compound, space group, case, theory, result, expt.
α-HgS, -, "Te-for-Hg substitution (Te_Hg), 1 in 12", r²SCAN+D3(BJ), "cell parameter a 4.063 angstrom; c lattice constant 9.718 angstrom; doped-site bond distance d_avg, averaged over the 2 nearest neighbours 2.611 angstrom; lattice volume change on a per-atom basis -0.277 %", -
W3Se5Te, #8, -, r²SCAN+D3(BJ), cell parameter a 13.50 angstrom; b-axis lattice constant 3.341 angstrom; c lattice constant 10.23 angstrom; volumetric mass density 9.213 g/cm³; mean nearest-neighbour (NN) spacing 2.550 angstrom; β (conventional cell) 122.9 degrees, -
wolframite-type GaTaO4, P2/c, -, HSE06 hybrid DFT, cell parameter a 4.596 angstrom; b-axis lattice constant 5.572 angstrom; c lattice constant 4.963 angstrom; volumetric mass density 8.221 g/cm³; mean nearest-neighbour (NN) spacing 1.927 angstrom; β (conventional cell) 90.40 degrees, "a = 4.593, b = 5.569, c = 4.965 Å (298 K, synchrotron powder XRD, on the paper's own axes)"
V5As3, #15, "Ge-for-As substitution (Ge_As) (next to 2 As and 8 V), 1 in 12", r2SCAN meta-GGA, "cell parameter a 10.62 angstrom; b-axis lattice constant 9.445 angstrom; c lattice constant 4.854 angstrom; doped-site bond distance d_avg, averaged over the 10 nearest neighbours 2.551 angstrom; lattice volume change on a per-atom basis -0.141 %", -
MnRhCoGa, #216, "vanadium-for-Mn substitution, 1 in 8", DFT (PBEsol), "cell parameter a 5.829 angstrom; doped-site bond distance d_avg, averaged over the 8 nearest neighbours 2.490 angstrom; lattice volume change on a per-atom basis 0.425 %", -
UO2F2, -, sheet, DFT (PBEsol), cell parameter a 4.191 angstrom; mean nearest-neighbour (NN) spacing 2.021 angstrom; height difference Δz between the highest and lowest atoms 3.510 angstrom; mean U–neighbor distance (2 nearest neighbors) 1.755 angstrom, -
MgMn2F6, R-3, -, r2SCAN meta-GGA, cell parameter a 5.566 angstrom; c lattice constant 15.03 angstrom; volumetric mass density 3.067 g/cm³; mean nearest-neighbour (NN) spacing 1.997 angstrom; smallest interatomic separation 1.985 angstrom, -
Zn2GeO4, #141, "In-for-Ge substitution (In_Ge), 1 in 4", r2SCAN meta-GGA, "cell parameter a 5.953 angstrom; c lattice constant 8.490 angstrom; doped-site bond distance d_avg, averaged over the 4 nearest neighbours 2.045 angstrom; lattice volume change on a per-atom basis 3.519 %", -
KN2O2SF5, #11, "Cl-for-S substitution (Cl_S), 1 in 4", r²SCAN+D3(BJ), "cell parameter a 5.106 angstrom; b-axis lattice constant 5.341 angstrom; c lattice constant 10.96 angstrom; doped-site bond distance d_avg, averaged over the 6 nearest neighbours 1.823 angstrom; lattice volume change on a per-atom basis 3.144 %", -
KFeF3, Pm-3m, "Sr substituting for K, 1 in 8", r2SCAN meta-GGA, "cell parameter a 4.116 angstrom; doped-site bond distance d_avg, averaged over the 12 nearest neighbours 2.775 angstrom", -
ScPtAg, #129, -, r2SCAN meta-GGA, cell parameter a 3.506 angstrom; c lattice constant 8.782 angstrom; volumetric mass density 10.71 g/cm³; mean nearest-neighbour (NN) spacing 2.756 angstrom; smallest interatomic separation 2.719 angstrom, -
monoclinic Ag2CO3, -, "Se-for-C substitution (Se_C), 1 in 6", r2SCAN meta-GGA, "cell parameter a 3.391 angstrom; b-axis lattice constant 9.762 angstrom; c lattice constant 4.742 angstrom; doped-site bond distance d_avg, averaged over the 3 nearest neighbours 1.709 angstrom; lattice volume change on a per-atom basis 4.432 %", -
NbIr2Rh, #123, "Mo-for-Nb substitution (Mo_Nb), 1 in 8", r2SCAN meta-GGA, "cell parameter a 3.893 angstrom; c lattice constant 3.867 angstrom; doped-site bond distance d_avg, averaged over the 12 nearest neighbours 2.723 angstrom; lattice volume change on a per-atom basis -0.332 %", -
In2AlP2As, #156, "Zn-for-In substitution (Zn_In) (site 1 of 4), 1 in 16", r2SCAN meta-GGA, "cell parameter a 4.092 angstrom; c lattice constant 20.26 angstrom; doped-site bond distance d_avg, averaged over the 4 nearest neighbours 2.418 angstrom; lattice volume change on a per-atom basis -1.129 %", -
Sb2Se2Te, #160, "Ir-for-Sb substitution (Ir_Sb) (next to 6 Se), 1 in 14", r²SCAN+rVV10, "cell parameter a 4.092 angstrom; c lattice constant 29.39 angstrom; doped-site bond distance d_avg, averaged over the 6 nearest neighbours 2.537 angstrom; lattice volume change on a per-atom basis -1.844 %", -
Nb2W2S7Se, P1, "I substituting for S (site 6 of 7), 1 in 28", r²SCAN+D3(BJ), "cell parameter a 3.281 angstrom; b-axis lattice constant 5.688 angstrom; c lattice constant 12.85 angstrom; doped-site bond distance d_avg, averaged over the 3 nearest neighbours 2.777 angstrom; lattice volume change on a per-atom basis 1.767 %", -
PbNbF6, #225, "Ta-for-Nb substitution (Ta_Nb), 1 in 4", r2SCAN meta-GGA, "cell parameter a 8.882 angstrom; doped-site bond distance d_avg, averaged over the 6 nearest neighbours 1.943 angstrom; lattice volume change on a per-atom basis 0.246 %", -
WMoVSe6, -, freestanding sheet, r2SCAN meta-GGA, cell parameter a 3.319 angstrom; b-axis lattice constant 17.32 angstrom; height difference Δz between the highest and lowest atoms 3.383 angstrom, -
CsRbCd2Sb2, P4mm, -, r2SCAN meta-GGA, cell parameter a 4.944 angstrom; c lattice constant 8.854 angstrom; volumetric mass density 5.269 g/cm³; mean nearest-neighbour (NN) spacing 3.239 angstrom; mean Sb–neighbor distance (4 nearest neighbors) 2.988 angstrom, -
V2RhC, #194, -, r2SCAN meta-GGA, cell parameter a 2.853 angstrom; c lattice constant 12.89 angstrom; volumetric mass density 7.924 g/cm³; mean nearest-neighbour (NN) spacing 2.165 angstrom; smallest interatomic separation 2.000 angstrom, -
Rb2LaOsO6, #225, -, r2SCAN meta-GGA, cell parameter a 8.568 angstrom, -
Cu2HgSnS2Te2, #42, "Cd-for-Hg substitution (Cd_Hg), 1 in 4", r2SCAN meta-GGA, "cell parameter a 8.372 angstrom; b-axis lattice constant 8.389 angstrom; c lattice constant 11.66 angstrom; doped-site bond distance d_avg, averaged over the 4 nearest neighbours 2.703 angstrom; lattice volume change on a per-atom basis -0.172 %", -
In3Ga3AlAs7, #1, -, r2SCAN meta-GGA, cell parameter a 4.137 angstrom; b-axis lattice constant 9.283 angstrom; c lattice constant 10.12 angstrom, -
HfZrSSe3, #164, "Bi-for-Hf substitution (Bi_Hf), 1 in 8", r²SCAN+D3(BJ), "cell parameter a 3.763 angstrom; c lattice constant 24.34 angstrom; doped-site bond distance d_avg, averaged over the 6 nearest neighbours 2.772 angstrom; lattice volume change on a per-atom basis 0.821 %", -
CsRbAuP, #11, "Se-for-P substitution (Se_P), 1 in 8", r2SCAN meta-GGA, "cell parameter a 6.393 angstrom; b-axis lattice constant 6.441 angstrom; c lattice constant 6.795 angstrom; doped-site bond distance d_avg, averaged over the 2 nearest neighbours 2.692 angstrom; lattice volume change on a per-atom basis -0.444 %", -
Ru2Ni3Cu2, #166, -, r2SCAN meta-GGA, cell parameter a 2.593 angstrom; c lattice constant 43.12 angstrom; volumetric mass density 10.03 g/cm³; mean nearest-neighbour (NN) spacing 2.495 angstrom; smallest interatomic separation 2.439 angstrom, -
beta′-Mg9Si5, -, "In-for-Si substitution (In_Si) (site 3 of 3), 1 in 10", r2SCAN meta-GGA, "cell parameter a 7.231 angstrom; c lattice constant 12.23 angstrom; doped-site bond distance d_avg, averaged over the 9 nearest neighbours 2.923 angstrom; lattice volume change on a per-atom basis 2.010 %", -
rutile (TiO2), -, "Br-for-O substitution (Br_O), 3.12% Br", r2SCAN meta-GGA, "cell parameter a 4.676 angstrom; c lattice constant 2.972 angstrom; doped-site bond distance d_avg, averaged over the 3 nearest neighbours 2.437 angstrom; lattice volume change on a per-atom basis 4.035 %", -
Pd5SnSe2, -, freestanding sheet, r2SCAN meta-GGA, cell parameter a 4.030 angstrom; height difference Δz between the highest and lowest atoms 6.869 angstrom, -
ScInS3, -, "Y substituting for Sc in a sheet, 1 in 4", r2SCAN meta-GGA, "cell parameter a 3.899 angstrom; b-axis lattice constant 6.542 angstrom; height difference Δz between the highest and lowest atoms 7.530 angstrom; doped-site bond distance d_avg, averaged over the 6 nearest neighbours 2.727 angstrom; relative change in area per atom 1.887 %", -
ScVO4, #15, "Ti-for-Sc substitution (Ti_Sc), 1 in 4", r2SCAN meta-GGA, "cell parameter a 6.500 angstrom; b-axis lattice constant 10.50 angstrom; c lattice constant 4.754 angstrom; doped-site bond distance d_avg, averaged over the 8 nearest neighbours 2.123 angstrom; lattice volume change on a per-atom basis -3.367 %", -
MgIn2Ga9, P4/mmm, -, DFT (PBEsol), cell parameter a 4.101 angstrom; c lattice constant 13.64 angstrom, -